When HfMo5N6 (C2/m) is calculated with DFT-PBE, the V/N is 10.5 A^3/atom.

When Eu2V2O5 (Ima2) is calculated with PBE+U, the max. atomic spin moment m_s is 6.710 μB.

We ran DFT-r2SCAN on a two-dimensional (2D) nanosheet of Sc2Sb2SeS3Te2 (remark: doubtful) and found that its EA is 4.67 eV.

In experiments on SrBr2 (P4/n), the volume is 32.22 Å³/atom (diffraction). We ran DFT-PBE on β-SrBr2 (Fm-3m) and found that its V/N is 34.4 A^3/atom.

When Mo3WS8 (P-6m2) is calculated with r2SCAN+rVV10, the hole effective mass (harmonic mean over directions) is 0.668 m_0.

When Ge9C (Imm2) is calculated with DFT-PBEsol (remark: doubtful), the DOS near E_F (about ±0.2 eV) is 0.057 states/eV per atom.

When Ti2Ta2VN5 (I4mm) is calculated with DFT-PBEsol, the DOS near E_F (about ±0.2 eV) is 0.494 states/eV per atom.

We ran PET-MAD-S 1.6 (machine-learned potential) on PdAu (R-3m) (+1.6% isotropic strain within the (0001) plane) and found that its E(ε) − E(0) is 4.344 meV per atom and its direction-averaged in-plane stress σ_ip (positive for tension) is 2.596 GPa.

When GeO2 (rutile structure, P42/mnm) is measured, the density is 6.279 g/cm³ (298 K). When germanium dioxide (I4_1/amd) is calculated with DFT-PBE, the ρ is 5.330 g/cm3, the average nearest-neighbor distance ⟨d_NN⟩ is 1.892 angstrom, the a-axis lattice constant is 3.765 angstrom, the c-axis lattice parameter is 9.200 angstrom and the ⟨d⟩ from the Ge site to its 6 NNs is 1.915 angstrom.

We ran DFT-PBE on Sc4Ga3BN8 (Pm) and found that its ⟨d⟩ from the Sc site to its 4 NNs is 2.107 angstrom.

When Sr3LaCoO6 (R-3c) is calculated with DFT-r2SCAN, the total magnetic moment per atom is 0.00 Bohr magnetons per atom.

We ran RPBE on Mo2Ru3 (R-3m) and found that its DOS near E_F (about ±0.2 eV) is 1.280 states/eV per atom.

We ran PBEsol0 on CdHgSe2 (P-4m2) (-1% isotropic strain within the (001) plane) and found that its calculated bandgap is 0.88 eV.

When wurtzite aluminum phosphide is calculated with DFT-PBEsol, the V/N is 20.4 A^3/atom.

When a two-dimensional (2D) nanosheet of molybdenum disulfide (+0.5% uniaxial strain along the shortest lattice vector) is calculated with DFT (LDA), the E(ε) − E(0) is 0.312 meV per atom and the uniaxial stress (tension positive) is 0.695 N/m.

When MgZn3O4 (Cm) (-2.4% isotropic strain within the (100) plane) is calculated with rigid-ion Morse (force field) (remark: without LO-TO splitting), the highest Γ-point phonon frequency is 674 cm^-1.

When SnSiO4 (F-43m) is calculated with DFT-HSE06, the calculated bandgap is 4.84 eV.

When PbGeI4 (C2/m) is calculated with WC, the V/N is 36.6 A^3/atom.

When Cu3MnVSb4 (P6_3/mmc) is calculated with DFT-PBE, the total magnetic moment per atom is 0.19 Bohr magnetons per atom.

We ran DFT-PBEsol on Cs2SnGeBr6 (P4/mmm) (with the lattice vectors of Cs2SnGeI6) and found that its average nearest-neighbor distance ⟨d_NN⟩ is 3.160 angstrom and its ⟨d⟩ from the Br site to its 2 NNs is 3.005 angstrom.

When perovskite potassium tantalate (-3% isotropic strain within the (001) plane) is calculated with DFT-r2SCAN, the E(ε) − E(0) is 41.97 meV per atom and the direction-averaged in-plane stress σ_ip (positive for tension) is -18.48 GPa.

We ran MEAM (force field) on Co3Cu (P-3m1) (-0.75% isotropic strain within the (11-20) plane) and found that its V/N is 11.2 A^3/atom.

When Y2ScAlO6 (P-6m2) is calculated with SevenNet-l3i5 (machine-learned potential), the elastic stiffness coefficient c44 is 94.49 GPa, the VRH Poisson's ratio is 0.311, the polycrystalline P-wave velocity is 7.590 km/s, the transverse elastic wave velocity in the polycrystal is 3.978 km/s and the Debye temperature (elastic) is 563.4 K.

In the lab, ScCl3 (R-3) shows a volume of 26.11 Å³/atom (293 K, diffraction). We ran PET-OMat-S+D3(BJ) (machine-learned potential) on ScCl3 (R-3) and found that its V/N is 25.8 A^3/atom.